First-principles data

crystal & space group & case & theory & remark & calculated band-gap energy [eV] & expt. \\
\hline
Fr4P2Zn & R-3m, No. 166 & - & DSH & - & 1.5 & - \\
stibnite-type bismuth sulfide & - & - & rVV10 & - & 1.2 & band gap = 1.3 eV (direct) \\
AlC2STi4 & P-6m2, No. 187 & - & hybrid DFT (HSE06) & - & 0.0 & - \\
SnTiV2 & Ama2, No. 40 & - & hybrid DFT (HSE06) & - & 0.0 & - \\
Lu2O5Zr & C2/c, No. 15 & - & DFT (r2SCAN) & - & 4.6 & - \\
Ga2N5Sc3 & C2/m, No. 12 & on the lattice of Sc3In2N5 & GW (G0W0@r2SCAN) & - & 2.2 & - \\
BeZn4S3Te2 & R3m & -1% biaxial strain in the (10-10) plane & hybrid DFT (HSE06) & - & 1.4 & - \\
C4NbSiV2 & P3m1, No. 156 & - & WC & - & 0.0 & - \\
Al4Bi4GaInP2 & Cm, No. 8 & - & hybrid DFT (HSE06) & - & 0.3 & - \\
CsLi2Sb & Amm2, No. 38 & - & hybrid DFT (HSE06) & - & 1.2 & - \\
calcium metaniobate (CaNb2O6) & C2/m, No. 12 & -0.5% biaxial strain in the (001) plane & r2SCAN+D3(BJ)-ATM & - & 4.2 & - \\
BaCaCu2Zn2 & P-3m1, No. 164 & - & DFT (r2SCAN) & - & 0.0 & - \\
VAu4 & I4/mmm & -1.5% biaxial strain in the (001) plane & DFT (LDA) & - & 0.0 & - \\
Cs4S5Se & Cm, No. 8 & - & DD-RSH-CAM & - & 3.4 & - \\
In6N3OS2 & C2/m, No. 12 & - & DFT-PBEsol & - & 0.0 & - \\
BaPdSbO6 & P312 & - & hybrid DFT (HSE06) & - & 0.0 & - \\
Cd3HgTe4 & Pm, No. 6 & - & TM & - & 0.5 & Cd0.75Hg0.25Te (alloy, F-43m): optical gap = 1.03 eV (film, electrodeposited, annealed at 300 C, optical absorption) \\
Pb3Se4Zn & P4/mmm, No. 123 & - & HISS & - & 0.6 & - \\
Nb2Pd & Fmmm, No. 69 & +1% biaxial strain in the (100) plane & hybrid DFT (HSE06) & - & 0.0 & - \\
Al4CoPt3 & R3, No. 146 & at 4.5 GPa & DFT (LDA) & - & 0.0 & - \\
antiperovskite La3InO & Pm-3m & +2.25% uniaxial strain along [110], other dimensions held & hybrid DFT (HSE06) & - & 0.0 & unstrained La3InO (perovskite, Pm-3m): band gap = 0 eV (a metal, no gap) \\
LiAgRuH6 & P-6m2 & on the lattice of LiInRuH6 & WC & - & 0.0 & - \\
rock-salt MgSe & Fm-3m & +3.6% shear strain between [110] and [001] & HSE03 & - & 2.2 & unstrained MgSe (zincblende, F-43m): band gap = 4.0 eV \\
Ti6O & P-31m & +2% biaxial strain in the (11-20) plane & BEEF-vdW & - & 0.0 & - \\
gamma′-GaSe & R-3m & at 3 GPa & MVS & - & 1.6 & GaSe (P-6m2) at ambient pressure: band gap = 2.0 eV (300 K) \\
Hf2PtZr & P4/mmm, No. 123 & - & hybrid DFT (HSE06) & - & 0.0 & - \\
As2Cs2SSe4Te & P1, No. 1 & - & hybrid DFT (HSE06) & doubtful: it relaxed to a cell whose proportions differ from the given one's by over 8% & 1.1 & - \\
Ca4Zn3CdSi4 & Imm2 & - & optB88-vdW & - & 0.0 & - \\
Cd2SSe & P-4m2, No. 115 & +1.5% biaxial strain in the (110) plane & GW (G0W0@HSE06) & - & 1.9 & - \\
GeLi2MgTe4 & I-4, No. 82 & +2% biaxial strain in the (001) plane & optB86b-vdW & - & 1.1 & - \\
titanium(IV) nitride (Ti3N4) & R-3m, No. 166 & - & hybrid DFT (HSE06) & - & 0.6 & Ti3N4 (phase not stated): optical gap = 0.93 eV \\
Ru & Fm-3m & - & HSE12s & - & 0.0 & Ru (phase not stated): band gap = 0 eV (a metal, no gap) \\